1. orthorhombic ZrNbSi2 [Immm]: PBE density 5.860 g/cm³, mean distance to the nearest neighbour 2.653 Å, lattice constant a 3.737 Å, lattice constant b 4.799 Å, lattice constant c 7.594 Å, mean distance from Zr to its 12 nearest neighbours 2.923 Å
2. Li4Cu2GeSb [P-4m2], 2 + 2 superlattice: PBE density 4.969 g/cm³, mean distance to the nearest neighbour 2.634 Å, lattice constant a 4.310 Å, lattice constant c 12.57 Å, mean distance from Ge to its 8 nearest neighbours 2.598 Å, mean distance from Sb to its 8 nearest neighbours 2.739 Å
3. tetragonal Pt3Sb [I4/mmm]: PBE lattice constant a 3.987 Å, lattice constant c 17.32 Å, density 17.06 g/cm³, mean distance to the nearest neighbour 2.806 Å, mean distance from Sb to its 12 nearest neighbours 2.912 Å; vs experiment: a = 3.94, c = 16.96 Å (D023)
4. MoS2, sheet, two layers, parallel, S over a hollow: LDA (remark: doubtful) ionization energy 5.53 eV
5. orthorhombic Fe2CoPt [Pmmm]: PBEsol density of states within about 0.4 eV of the Fermi level 1.080 states/eV per atom, spin polarisation near the Fermi level -39.04 %, largest spin moment on one atom 2.659 μB
6. monoclinic In4AsPSb2 [Pm], periodic 1/1 multilayer: r²SCAN mean distance from As to its 4 nearest neighbours 2.688 Å, mean distance from P to its 4 nearest neighbours 2.632 Å
7. cubic Mn3InC [Pm-3m]: PBEsol lattice constant a 3.860 Å, density 8.422 g/cm³, mean distance to the nearest neighbour 2.090 Å, mean distance from In to its 12 nearest neighbours 2.729 Å; vs experiment: a = 3.997 Å (room-temperature powder XRD)
8. hexagonal WMoSe4 [P-6m2]: PBE+D3(BJ) hole mass (harmonic mean over directions) 0.880 m_e
9. BiSbSe2Te, atomically thin sheet, bilayer, parallel stacking, Se over Sb: LDA ionization energy 5.51 eV
10. monoclinic LaScTaNbO8 [Cm], periodic 1/1 multilayer: PBEsol formation energy -3.15 eV per atom
11. trigonal HfZrCr2C2N2 [P3m1], periodic 2/2 multilayer: PBEsol density 8.328 g/cm³, mean distance to the nearest neighbour 2.136 Å, lattice constant a 3.024 Å, lattice constant c 21.44 Å, mean distance from Zr to its 6 nearest neighbours 2.304 Å, mean distance from Hf to its 6 nearest neighbours 2.263 Å
12. rhombohedral Mg2LiAu [R-3m], periodic 4/4 multilayer: SevenNet-l3i5 (machine-learned potential) formation energy -0.37 eV per atom
13. monoclinic Cu2OSe [C2]: MS2 computed band gap 0.00 eV
14. trigonal Zr2Ti2NbWN6 [P3m1], periodic 2/2 multilayer: RPBE density of states within about 0.4 eV of the Fermi level 0.425 states/eV per atom
15. cubic BaSrHf2O6 [Fm-3m]: PBEsol (remark: doubtful) hole mass (harmonic mean over directions) 1.179 m_e
16. tetragonal MgZnCd2O4 [P-4m2], periodic 1/1 multilayer: PBEsol electron effective mass 0.11 electron masses
17. SnSeTe, atomically thin sheet, double layer, interlayer rotation 180°, Te at the Sn top site: PBE+D3(BJ) density of states within about 0.2 eV of the Fermi level 0.335 states/eV per atom, binding energy of the two layers 0.387 J/m²
18. Hf2Br3Cl3 [P-62m]: rev-vdW-DF2 volume 28.3 Å³ per atom
19. GeBiSbTe4, atomically thin sheet, parallel-stacked bilayer, Te on top of Te: rev-vdW-DF2 lattice constant a 4.274 Å, mean distance to the nearest neighbour 3.001 Å, height between the outermost atoms 26.34 Å, spacing of the two layers' centres 15.11 Å
20. monoclinic PtRuNi2Si4 [Pm]: revPBE (remark: doubtful: it includes the strain energy of another functional's geometry) formation energy -0.54 eV per atom
21. 2H-BaMnO3 [P63/mmc]: PBE (remark: not the ground state) volume 14.1 Å³ per atom; vs experiment: volume = 13.54 Å³/atom (diffraction)
22. rhombohedral InSc2AlO6 [R3]: LDA hole mass (harmonic mean over directions) 1.592 m_e, shear modulus (Hill average) 85.37 GPa, Young's modulus (Hill average) 224.8 GPa, elastic constant C11 347.9 GPa, elastic constant C12 179.3 GPa, elastic constant C13 132.3 GPa
23. MnCrRhCo [P4/mmm], 2 + 2 superlattice: PBEsol volume 12.3 Å³ per atom
24. tetragonal AgIr [P4/nmm], periodic 2/2 multilayer: PBE volume 16.1 Å³ per atom
25. tetragonal AlInGa2As4 [P-4m2], periodic 1/1 multilayer: PBEsol density 5.012 g/cm³, mean distance to the nearest neighbour 2.482 Å, lattice constant a 4.081 Å, lattice constant c 11.56 Å, mean distance from In to its 4 nearest neighbours 2.602 Å, mean distance from Al to its 4 nearest neighbours 2.469 Å
26. trigonal VSnSe2S2 [P3m1], periodic 2/2 multilayer: RPBE (remark: doubtful: it includes the strain energy of another functional's geometry) formation energy -0.37 eV per atom
27. monoclinic HfZrTi2N2 [Pm], periodic 1/1 multilayer: PBEsol density of states within about 0.4 eV of the Fermi level 0.523 states/eV per atom
28. tetragonal Ti6AlInC2 [P4/mmm], periodic 1/1 multilayer: r²SCAN (remark: doubtful: it includes the strain energy of another functional's geometry) formation energy -0.68 eV per atom
29. PbSb2Te4, atomically thin sheet, bilayer, parallel stacking, Te over Sb: rev-vdW-DF2 lattice constant a 4.363 Å, mean distance to the nearest neighbour 3.099 Å, height between the outermost atoms 25.62 Å, spacing of the two layers' centres 14.35 Å
30. Sc2SeTe2, atomically thin sheet, double layer, interlayer rotation 180°, Te at the Se top site: HSE03 (remark: doubtful) ionization energy 5.62 eV
31. tetragonal V6NiSi [P-4m2], periodic 2/2 multilayer: PBEsol density of states within about 0.4 eV of the Fermi level 1.189 states/eV per atom
32. orthorhombic TaNbGa6 [Cmmm], periodic 1/1 multilayer: PET-OMat-S (machine-learned potential) bulk modulus 125 GPa